Q: What does r2SCAN+rVV10 give for a (11-20)-oriented surface of Mg$_{4}$CdTe$_{5}$ (space group No. 156)?
A: The semilocal ionisation energy is 5.76 eV and the semilocal electron affinity is 3.63 eV.

Q: What does r2SCAN meta-GGA give for a (2 1 3)-oriented surface of tetragonal Nb$_{5}$Ge$_{3}$ (remark: on (213), with the saddle 0.87 eV below the gas)?
A: The barrier to splitting gaseous H2O in r2SCAN is 0.00 eV.

Q: What does r2SCAN meta-GGA give for ScMo (space group No. 227)?
A: The energy of formation is 0.18 eV/atom.

Task: estimate the r2SCAN meta-GGA result for ZrSbSe (space group Immm).
Answer: volume 23.6 Å³/atom

Task: estimate the r2SCANh result for HgTe (space group No. 216).
Answer: energy of formation -0.24 eV/atom
When HgTe (F-43m) is measured, the formation enthalpy is -7.6 kcal/mol (298 K).

Q: What does r2SCAN+U give for Sr$_{7}$Cu$_{8}$CoO$_{16}$ (space group No. 8)?
A: The density is 5.76 g/cm³ and the energy above competing phases is 60 meV/atom.

Q: What does r2SCAN meta-GGA give for a (0 1 0)-oriented surface of ε-VO(PO$_{4}$) (space group No. 9)?
A: The ionization energy is 8.40 eV.

Task: estimate the r2SCAN+rVV10 result for RhAl$_{31}$Bi$_{16}$Sb$_{16}$ (space group No. 5).
Answer: energy of formation -0.08 eV/atom

Task: estimate the r2SCAN meta-GGA result for $\mathrm{F_{i}}$ in TiIrO$_{4}$ (space group No. 65).
Answer: binding energy of one added F atom -0.42 eV, volume that one added F atom takes up 2.2 Å³ and change of the cell's net moment with one F atom added 0.14 μB

Task: estimate the r2SCAN meta-GGA result for Ce4Rh4Si3 (space group C2/c).
Answer: shear modulus 35 GPa and Young's modulus 93 GPa

Task: estimate the r2SCAN meta-GGA result for BiNbO$_{4}$ (space group No. 2).
Answer: static permittivity 47.5
Experiment gives BiNbO4 (phase not stated) a static permittivity of 43 (ceramic, at microwave frequency, Nb may be partly substituted by V).

Q: What does a hybrid's calculation of manganese's light (HSE06 ΔSCF on r2SCAN+U's structure, scaled to measurement) give for Ca6SiO8 (space group Fm-3m)?
A: The energy of Mn²⁺'s emission is 1.896 eV.

Q: What does r2SCAN meta-GGA give for LaRuGeH (space group No. 129)?
A: The net moment is 0.00 μB/atom.

Task: estimate the r2SCAN+rVV10 result for LiBa$_{4}$Sb$_{3}$O$_{12}$ (space group No. 229).
Answer: calculated band gap 2.47 eV

Task: estimate the r2SCANh result for CaPb15Tm8Sb8O48 (space group P1) (remark: 4f moments left out).
Answer: net moment 0.00 μB/atom

Q: What does r2SCAN meta-GGA give for interstitial N in W7Mo (space group Im-3m)?
A: The binding energy of one added N atom is -1.20 eV, the volume that one added N atom takes up is 8.0 Å³ and the change of the cell's net moment with one N atom added is 0.00 μB.